| Compound | Symmetry | System | Theory | Remark | Result | experiment |
|---|---|---|---|---|---|---|
| TaNbRu2 | P4/mmm | - | PBE | - | bulk modulus 235 GPa | - |
| PtHfSiP | P4/nmm, No. 129 | - | LDA | doubtful: it includes the strain energy of another functional's geometry | energy of formation -0.70 eV/atom | - |
| NbZr2TiO8 | P-4m2 | - | MACE-MPA-0 (machine-learned potential) | - | lowest optical phonon at the zone centre (negative if imaginary) -136.4 cm⁻¹ | - |
| CoPtGeSi | P21 | - | LDA | - | calculated band gap 0.00 eV | - |
| AlCuTi | I4mm, No. 107 | at the lattice parameters of NiCuAl | LDA | - | density of states within about 0.2 eV of the Fermi level 0.649 states/eV per atom; mean Fermi velocity 3.024 10⁵ m/s | - |
| ordered Ba0.5Sr0.5TiO3 | I4mm, No. 107 | ε_[100] = -1%, uniaxial | PET-OMAD-S+D3(BJ) (machine-learned potential) | - | energy relative to the unstrained cell 1.083 meV/atom; uniaxial stress, positive in tension -2.887 GPa | - |
| KCs2SbI6 | Fm-3m, No. 225 | - | PW91 | - | calculated smallest direct gap 2.380 eV | - |
| Ir3NiSi4 | Pm | - | SevenNet-0 (machine-learned potential) | - | volume 13.9 Å³/atom | - |
| P2CO5 | Imm2, No. 44 | - | PBE+D3(BJ) | - | volume 11.7 Å³/atom | - |
| HfZrCl8 | P2 | - | LAK | doubtful | mean electron mass 6.09 m_e | - |
| β-MnB | - | at 4.5 gigapascals | PET-OMat-S (machine-learned potential) | - | volume 8.2 Å³/atom | MnB (Pnma) at ambient pressure: volume = 8.58 Å³/atom (diffraction) |
| AlIn2P2As | P3m1, No. 156 | at 6 gigapascals | r²SCAN | - | calculated smallest direct gap 1.522 eV | - |
| 24R-SiC | R3m | +1.2% biaxial strain in the (0001) plane | MACE-MPA-0 (machine-learned potential) | - | energy relative to the unstrained cell 5.351 meV/atom; mean in-plane stress, positive in tension 6.647 GPa | - |
| ordered Sn0.4Ge0.6 | Cm, No. 8 | +1.5% biaxial strain parallel to (001) | r²SCAN | - | volume 28.1 Å³/atom | - |
| LiNb | Pm-3m, No. 221 | - | SCAN | - | volume 15.2 Å³/atom | - |
| NbSe2 | - | nanosheet | PBEsol | - | work function 5.62 eV | - |
| CuSnO2 | - | sheet, +1% uniaxial strain along a shortest lattice vector | PBE+D3(BJ) | - | energy relative to the unstrained cell 0.594 meV/atom; uniaxial stress, positive in tension 0.533 N/m | - |
| alpha-GeTe | - | +1.6% biaxial strain parallel to (11-20) | revPBE+SOC | - | calculated smallest direct gap 0.545 eV | - |
| Ir3V | Pm-3m, No. 221 | - | PBEsol | - | density of states within about 0.2 eV of the Fermi level 0.562 states/eV per atom; mean Fermi velocity 4.623 10⁵ m/s | - |
| cubic AlLaO3 | - | ε_[001] = +3%, uniaxial | WC | - | volume 11.0 Å³/atom | unstrained AlLaO3 (Pm-3m): volume = 11.08 Å³/atom (diffraction) |
| W2LaNaSe8 | I-4, No. 82 | - | PBE | doubtful: it includes the strain energy of another functional's geometry | energy of formation -0.61 eV/atom | - |
| PtNi5 | P2/m | +2.25% uniaxial strain along [010] | PBE | - | density of states within about 0.2 eV of the Fermi level 1.658 states/eV per atom; spin polarisation near the Fermi level -74.30 %; largest spin moment on one atom 0.715 μB; energy relative to the unstrained cell 3.572 meV/atom; uniaxial stress, positive in tension 4.340 GPa | - |
| ordered In0.5Ga0.5Sb | P3m1, No. 156 | [1-100], [0001] shear strain component = +1.8% | PBEsol | - | mean distance to the nearest neighbour 2.711 Å; shortest distance from Ga to its first shell of neighbours 2.662 Å; longest distance from Ga to its first shell of neighbours 2.704 Å | - |
| MoSO4 | Cmmm | - | PET-OMat-S (machine-learned potential) | doubtful: it relaxed to a cell whose proportions differ from the given one's by over 8% | lowest optical phonon at the zone centre (negative if imaginary) -459.0 cm⁻¹ | - |